Computed values

With vdW-DF-C09, we obtain for cotunnite-type calcium hydride (Pnma) (applied [001]–[100] shear of +4.5%) a computed band-gap energy of 2.97 eV.

With SevenNet-l3i5 (machine-learned potential), we obtain for Sr₅Zn₄Al (P4/mmm) a frequency of the lowest Γ-point optical mode (negative values denote imaginary frequencies) of 33.10 cm⁻¹.

Calculations on Pb₂AlBiO₆ (Fm3̄m) (pressurized to 8 GPa) with HSE06@PBE yield a computed direct gap Eg,dir of 2.219 eV.

Calculations on cadmium thiogallate (CdGa₂S₄) (Fd3̄m) with r²SCAN yield a mh* (harmonic average over directions) of 0.672 m_e. As measured, CdGa2S4 (I-4) has a hole mass of 0.59 m_e (single crystal, 10 K, analysis of measured exciton spectra).

With HSE06@PBE, we obtain for BaMg2Bi2 (P-3m1) (+2.4% uniaxial strain along [0001]) a computed direct gap Eg,dir of 1.210 eV.

With SevenNet-0 (machine-learned potential), we obtain for sodium scandium tetrafluoride (NaScF₄) (R3̄m) a polycrystalline shear modulus in the Voigt-Reuss-Hill approximation of 28.02 GPa, a Hill-averaged Young's modulus of 72.86 GPa, an elastic stiffness coefficient c11 of 114.1 GPa, an elastic stiffness coefficient c12 of 60.35 GPa, an elastic stiffness coefficient c13 of 33.85 GPa and an elastic stiffness coefficient c33 of 80.67 GPa.

Calculations on ruthenium metal (Ru) with GGA-PBEsol yield a cell parameter a of 2.690 angstrom, a unit-cell parameter c of 4.250 angstrom, a D_calc of 12.60 g/cm^3, an average nearest-neighbor distance of 2.632 angstrom and a shortest Ru nearest-neighbor distance of 2.632 angstrom. Measurements on it find a = 2.706, c = 4.281 Å (hexagonal) and a density of 12.37 g/cm³ (close-packed hexagonal, 298 K).

With r²SCAN, we obtain for SnGe (Imm2) (+1% uniaxial strain along [010]) a cell parameter a of 4.321 angstrom, a b lattice parameter of 4.378 angstrom, a unit-cell parameter c of 18.39 angstrom, a D_calc of 5.480 g/cm^3, an average nearest-neighbor distance of 2.620 angstrom and a minimum first-shell distance around Ge of 2.546 angstrom.

Calculations on beta1-divanadium hydride ((001) biaxial strain, ε = +2%) with GGA-PBEsol yield a cell parameter a of 4.467 angstrom, a b lattice parameter of 2.978 angstrom, a unit-cell parameter c of 4.320 angstrom, a D_calc of 5.996 g/cm^3, an average nearest-neighbor distance of 1.775 angstrom and a minimum first-shell distance around V of 1.775 angstrom. Measurements on V2H (C2/m) find a = 4.457, b = 3.002, c = 4.476 Å (powder, 300 K, on the paper's own axes).

With rev-vdW-DF2, we obtain for Sn₂Si₄C₃Ge₃ (P3m1) (remark: doubtful) a cell parameter a of 3.365 angstrom.

Calculations on Cs2CrS2 (Ibam) with GGA-PBEsol yield a formation energy of -0.84 eV/atom.

Calculations on MnCoPtNi (Pmm2) with PET-OMat-S (machine-learned potential) yield a B0 of 128 GPa.